DFT results

lutetium trifluoride (LuF3) [Pm-3m], neutral interstitial Cu atom, 32-atom supercell
functional: DFT (r2SCAN)
total magnetization of the cell: 1 Bohr magnetons

Ag7AuAl2Sb [Cm]
functional: PET-OMAD-S (machine-learned potential)
B0: 102 GPa

Hg5SSeTe3 [Cm], neutral Hg vacancy (next to 4 Te), 30-atom cell
functional: vdW-DF-C09
maximum spin magnetic moment on a single atom: 0.000 Bohr magnetons

SrIr2As2 [I4/mmm]
functional: vdW-DF-cx
near-Fermi-level density of states (DOS, window half-width ≈ 0.2 eV): 0.422 states/eV per atom

ilmenite-type MgGeO3 [R-3], S substituting for O, 1 in 24
functional: M05
theoretical largest gap near EF: 5.886 eV
theoretical E_LUMO − E_HOMO: 5.886 eV
expt.: undoped MgGeO3 (Pbca): optical gap = 5.68 eV (polycrystal, 295 K, diffuse reflectance)

Zr2PdSi2 [Immm], (1 0 0) facet, film thickness 3.8 Å
functional: DFT (PBEsol)
E_surf: 2.30 J m⁻²

lutetium trihydride (LuH3) [P-3c1], Ba on the Lu site, 1/6 substitution
functional: hybrid DFT (HSE06)
substitution energy E_sub: 4.02 eV

Al3GaSi2O10 [Cm]
functional: DFT (r2SCAN)
static relative permittivity: 12.5

Nb3Au2 [I4/mmm], Mo on the Au site, 1/10 substitution
functional: DFT (r2SCAN)
lattice parameter along the a axis: 3.389 Å
lattice constant c: 15.40 Å
average distance from the impurity site to the 14 nearest atoms: 3.020 Å
relative variation of the volume per atom: -0.092 %

MnNiN2 [I-42d], (1 1 0) facet, film thickness 6.0 Å
functional: DFT (r2SCAN)
E_surf: 1.49 J m⁻²

Co2Pt4AuCu [P4mm]
functional: DFT (PBEsol)
near-Fermi-level density of states (DOS, window half-width ≈ 0.4 eV): 0.974 states/eV per atom
spin polarisation in the vicinity of the Fermi level: -37.68 %
Voigt–Reuss–Hill shear modulus: 81.27 GPa
Hill Young's modulus EH: 218.8 GPa
C11: 406.8 GPa
C12: 128.7 GPa

CsYbS2 [R-3m], (11-20) facet, film thickness 4.0 Å
functional: DFT (PBEsol)
remark: 4f levels left out
theoretical Eg^dir: 2.927 eV

TiMnCoGe [F-43m], (1 1 0) facet, film thickness 8.1 Å
functional: DFT (PBEsol)
maximum spin magnetic moment on a single atom: 2.606 Bohr magnetons

WFePd6 [P4/mmm], Ni substituting for Fe, 1 in 4
functional: DFT (PBEsol)
remark: doubtful
near-Fermi-level density of states (DOS, window half-width ≈ 0.4 eV): 0.923 states/eV per atom
spin polarisation in the vicinity of the Fermi level: -25.52 %
total magnetization of the cell: 12.12 Bohr magnetons
maximum spin magnetic moment on a single atom: 3.359 Bohr magnetons

Ti3Pt2NiSi3 [Imm2], neutral Si vacancy (next to 2 Ni, 2 Pt and 6 Ti), 36-atom cell, from the pure elements
functional: DFT (r2SCAN)
formation energy: 4.61 eV

Mg2Au3Bi [P4/mmm]
functional: rVV10
near-Fermi-level density of states (DOS, window half-width ≈ 0.2 eV): 0.363 states/eV per atom

Ba2UMnO6 [Fm-3m]
functional: hybrid DFT (HSE06)
remark: doubtful
theoretical largest gap near EF: 1.765 eV

ZrW2MoSe5S3 [Pm]
functional: GAM
remark: doubtful: it includes the strain energy of another functional's geometry
ΔH_mix relative to ZrW2MoS8 (Pmm2) and ZrW2MoSe8 (Pmm2): 8.390 meV per atom

SrSn4 [Cmcm], (1 1 0) facet, film thickness 4.6 Å
functional: r2SCAN+SOC
remark: doubtful: it includes the strain energy of another functional's geometry
E_surf: 0.50 J m⁻²

delta-lithium aluminum oxide, (1 1 0) facet, film thickness 6.9 Å
functional: PBEsol+D3(BJ)
theoretical Eg^dir: 3.645 eV

Mg3S2Te [Cm]
functional: DFT-LDA
direction-averaged hole mass mh (harmonic mean): 0.558 m₀

K2PtC6N6 [P-31m], Al on the C site, 1/18 substitution
functional: DFT (PBEsol)
total magnetization of the cell: 1 Bohr magnetons
maximum spin magnetic moment on a single atom: 0.662 Bohr magnetons

Ga2Al5P4Sb3 [R3m]
functional: MACE-MPA-0 (machine-learned potential)
B0: 70 GPa

NbPd5Ag2 [I4/mmm], Pt on the Pd site (next to 4 Ag, 2 Nb and 6 Pd), 1/20 substitution
functional: r2SCAN+D3(BJ)-ATM
substitution energy E_sub: -0.23 eV

6R-tantalum diselenide [R3m]
functional: r2SCAN+D3(BJ)
near-Fermi-level density of states (DOS, window half-width ≈ 0.4 eV): 0.532 states/eV per atom

MgZnSn6O8, sheet
functional: DFT (PBEsol)
remark: doubtful: the cell and its end members may not have kept one structure
enthalpy of mixing from the two-dimensional end members MgSn3O4 and ZnSn3O4 of the same structure type: 3.063 meV per atom

RuNi2Cu2Al5, (110) film, about 8 Å thick (on the ordered crystal's own axes), with In for the outermost Al
functional: DFT (r2SCAN)
near-Fermi-level density of states (DOS, window half-width ≈ 0.2 eV): 0.471 states/eV per atom

Rb2K2BeAs2, (11-20) film, about 8 Å thick (on the ordered crystal's own axes), with Mg for the outermost Be
functional: SOGGA
valence band maximum below the vacuum level: 2.89 eV

CaVB4 [P6/mmm]
functional: SOGGA
near-Fermi-level density of states (DOS, window half-width ≈ 0.4 eV): 0.332 states/eV per atom

PtAgCu5Al [R3m], (11-20) surface, 10.4 Å film
functional: hybrid DFT (HSE06)
remark: doubtful: it includes the strain energy of another functional's geometry
E_surf: 1.25 J m⁻²

wolframite-type magnesium molybdate, Si on the Mg site, doped with 25% silicon
functional: MGGAC
theoretical largest gap near EF: 1.979 eV
theoretical E_LUMO − E_HOMO: 0.588 eV
expt.: undoped MgMoO4 (C2/m): band gap = 4.97 eV (single crystal, optical absorption edge)

Ti2MnIn [P4/mmm], (1 1 0) facet, film thickness 8.5 Å
functional: r2SCAN+rVV10
E_surf: 2.06 J m⁻²